Within HSE06+D3(BJ), Si substituting for In (site 2 of 2) in In2Te5(I) (Cc) (25% Si) is found to have a theoretical HOMO-LUMO energy gap ΔE_HL of 0.000 eV.

Within r²SCAN, the I_Te defect in monoclinic CoTeBr (No. 8) (substituted fraction x = 1/12) is found to have a theoretical HOMO-LUMO energy gap ΔE_HL of 0.161 eV.

Within r2SCAN+SOC, the neutral P_Sb defect in rhombohedral Ga₈P₅Sb₃ (No. 146) (supercell size: 32 atoms) is found to have a theoretical HOMO-LUMO energy gap ΔE_HL of 0.000 eV.

The Ta_Zn defect in orthorhombic zinc silicon nitride (substituted fraction x = 1/8) was studied in HSE, where its theoretical HOMO-LUMO energy gap ΔE_HL equals 0.574 eV.

Within r²SCAN, the Br_Te defect (site 1 of 2) in monoclinic Pb₅HgTe₆ (No. 12) (substituted fraction x = 1/24) is found to have a theoretical HOMO-LUMO energy gap ΔE_HL of 0.000 eV.

Within SOGGA11, the S_N defect (next to 3 Al and 1 Ga) in monoclinic GaAl₃N₂P₂ (No. 8) (substituted fraction x = 1/8) is found to have a theoretical HOMO-LUMO energy gap ΔE_HL of 0.000 eV.

triclinic Cu₃Nb₂O₈ (No. 2) was studied in HSE (remark: not the ground state), where its theoretical HOMO-LUMO energy gap ΔE_HL equals 2.864 eV and its highest spin moment of any atom equals 0.740 μ_B. In the lab, Cu3Nb2O8 (P-1) shows an ordered moment of 0.89 μB (triclinic, polar helicoidal magnetic phase, powder, for Cu, 1.6 K).

Within r²SCAN, the neutral V_Ta defect in monoclinic Ba₂Ta₂O₇ (No. 12) (supercell size: 33 atoms) is found to have a theoretical HOMO-LUMO energy gap ΔE_HL of 1.780 eV.

The Ge_P defect (site 1 of 3) in trigonal In₆N₂P₃As (No. 156) (substituted fraction x = 1/9) was studied in HSE, where its theoretical HOMO-LUMO energy gap ΔE_HL equals 0.000 eV.

Within GFN1-xTB (tight binding), orthorhombic SnGe₈Si₃ (No. 25) is found to have a theoretical HOMO-LUMO energy gap ΔE_HL of 0.000 eV.

Within AM05, the As_Se defect in tetragonal Hg₂SSe (No. 122) (substituted fraction x = 1/10) is found to have a theoretical HOMO-LUMO energy gap ΔE_HL of 0.000 eV.

A neutral Sn vacancy (next to 2 Ge and 2 Si) in SnGe2Si4 (Imm2) (28-atom cell) was studied in HSE, where its theoretical HOMO-LUMO energy gap ΔE_HL equals 0.000 eV.

Within GGA-PBEsol, the Cr_Ta defect in baddeleyite-type TaNO (substituted fraction x = 1/8) is found to have a theoretical HOMO-LUMO energy gap ΔE_HL of 0.000 eV.

The Sb_Te defect (site 4 of 4) in trigonal Cd₃Zn₅S₄Te₄ (No. 156) (substituted fraction x = 1/12) was studied in HSE, where its theoretical HOMO-LUMO energy gap ΔE_HL equals 0.000 eV.

A neutral As-on-Al antisite (next to 2 As and 2 P) in InAl3P2As2 (P-4m2) (32-atom cell) was studied in r²SCAN, where its theoretical HOMO-LUMO energy gap ΔE_HL equals 0.000 eV.

monoclinic Sr₂MgZnBi₄ (No. 5) was studied in HSE, where its theoretical HOMO-LUMO energy gap ΔE_HL equals 0.124 eV.

The neutral La_Au defect in tetragonal LiLa₂AuO₂Te₂ (No. 115) (supercell size: 32 atoms) was studied in DD-r2SCANH, where its theoretical HOMO-LUMO energy gap ΔE_HL equals 1.040 eV.

Within HSE, a neutral Cs vacancy in CsVSe3 (C2221) (40-atom cell) is found to have a theoretical HOMO-LUMO energy gap ΔE_HL of 0.000 eV.

The neutral V_Ge defect (site 1 of 2) in rhombohedral GeSi₅ (No. 146) (supercell size: 48 atoms) was studied in HSE, where its theoretical HOMO-LUMO energy gap ΔE_HL equals 0.000 eV, its net spin magnetic moment per cell equals 2 μ_B and its highest spin moment of any atom equals 0.276 μ_B.

The Pb_Ba defect in orthorhombic BaScCuTe₃ (No. 63) (substituted fraction x = 1/6) was studied in GGA-PBEsol, where its theoretical HOMO-LUMO energy gap ΔE_HL equals 0.186 eV.

Within rev-vdW-DF2, a neutral S vacancy (site 5 of 8) in ZrSnPt2S8 (P3m1) (36-atom cell) is found to have a theoretical HOMO-LUMO energy gap ΔE_HL of 0.000 eV.

BaCaAu2Sb2 (P-3m1) was studied in rMS-RPBEl, where its theoretical HOMO-LUMO energy gap ΔE_HL equals 0.000 eV.

Within rev-vdW-DF2, Ti substituting for Zr in HfZr2Se6 (P-31m) (1 in 6) is found to have a theoretical HOMO-LUMO energy gap ΔE_HL of 0.111 eV.

A neutral Se-on-Te antisite (next to 3 Hg and 1 Zn) in Hg3Zn3Se2Te4 (Cm) (36-atom cell) was studied in GGA-PBEsol, where its theoretical HOMO-LUMO energy gap ΔE_HL equals 0.000 eV.